Simulation summary

Crystal	Space group	System	Functional	Result	measured
molybdenum(V) fluoride	C2/m	-	optB88-vdW	magnetic moment per atom 0.0 μB per atom	-
AlB2-type ScB2	P6/mmm	-	RPBE	V/N 10 Å³/atom	volume = 10.08 Å³/atom (diffraction)
Lu5Sn3	P63/mcm	-	GGA-PBE	unit-cell parameter a 8.772 Å; unit cell dimension c 6.389 Å	-
Y-124 (Y124)	-	-	r2SCAN0	polycrystalline shear modulus G 46.1 GPa; isotropic Young's modulus 123 GPa; isotropic Poisson ratio ν 0.334; elastic stiffness constant C11 297 GPa; elastic stiffness constant C12 74.5 GPa; elastic stiffness constant C13 111 GPa	-
hydrophilite (calcium dichloride)	-	-	BEEF-vdW	V/N 30 Å³/atom	volume = 28.09 Å³/atom (diffraction)
gadolinium hexaboride	Pm-3m	-	AM05	elastic stiffness constant C33 477 GPa; elastic stiffness constant C44 48.9 GPa; elastic stiffness constant C66 48.9 GPa	C44 = 42 GPa (single crystal, 200 K, ultrasonic)
rock-salt lithium iodide	-	-	r2SCAN+rVV10	V/N 27 Å³/atom	volume = 27.00 Å³/atom (diffraction)
Ba2B10O17	P-1	on the r2SCAN structure	DD-r2SCANH with spin-orbit coupling	theoretical direct band gap 9.89 eV	-
YBCO (Ba2YCu3O7)	-	-	r2SCANh	polycrystalline shear modulus G 67.0 GPa; isotropic Young's modulus 171 GPa; isotropic Poisson ratio ν 0.274; elastic stiffness constant C11 243 GPa; elastic stiffness constant C12 126 GPa; elastic stiffness constant C13 64.0 GPa	shear modulus = 38.5 GPa (291 K, bulk YBCO with microcracks), Young's modulus = 189 GPa (orthorhombic, 300 K, TSMG-textured, AFM force spectroscopy), Poisson's ratio = 0.163 (4.2% porosity, nominal oxygen content)
aluminium arsenide	-	-	revPBE+D3	high-frequency relative permittivity 9.06	electronic permittivity = 8.16 (zincblende)
rock-salt cerium(III) nitride	-	-	revPBE+D3	magnetic moment per atom 0.1 μB per atom	-
rhombohedral lanthanum aluminium oxide	R-3c	-	HSE06+D3	formation energy from the elements -3.6 eV per atom	formation enthalpy = -3588 kJ/mol for La2Al2O6 (298 K)